{"formula": "Ti2Nb2CrN5", "sg": "R-3m", "case": "R-3m ordering, 43% unlike pairs", "xc": "DFT (r2SCAN)", "remark": "doubtful", "average volume per atom [Å³/atom]": 9.9}
{"formula": "CS2", "sg": "P42/mnm", "xc": "r2SCAN+D3(BJ)", "remark": "without LO-TO splitting", "top zone-centre optical mode [cm⁻¹]": 1543, "measured": "CS2 (Cmce): highest zone-centre phonon 1530 cm⁻¹ (ATR infrared)"}
{"formula": "Zr5NbC2As2", "sg": "Amm2", "case": "constrained to the Ti5NbC2As2 lattice", "xc": "vdW-DF2", "remark": "doubtful", "electronic density of states near the Fermi level (within about 0.2 eV) [states/eV per atom]": 0.332}
{"formula": "Co4LiIn3", "sg": "P4/mmm", "xc": "DFT (PBEsol)", "formation energy per atom [eV atom⁻¹]": 0.18}
{"formula": "BaCu2Al", "sg": "R-3m", "xc": "DFT (r2SCAN)", "c13 [GPa]": 18.48, "c33 [GPa]": 90.29, "c44 [GPa]": 8.67, "Poisson's ratio (Voigt–Reuss–Hill average)": 0.315}
{"formula": "ordered Cd2Ge0.5Si0.5O4", "sg": "P2/m", "case": "constrained to the Cd4SnSiO8 lattice", "xc": "mBJ", "effective mass of electrons [m₀]": 0.28}
{"formula": "Ag2SbAlTe4", "sg": "C2", "xc": "PET-OMat-S (machine-learned potential)", "minimum optical phonon frequency ω_min at the Γ point (imaginary modes negative) [cm⁻¹]": 27.83}
{"formula": "RuCuF6", "sg": "P-31c", "xc": "SevenNet-0 (machine-learned potential)", "remark": "without LO-TO splitting", "top zone-centre optical mode [cm⁻¹]": 541}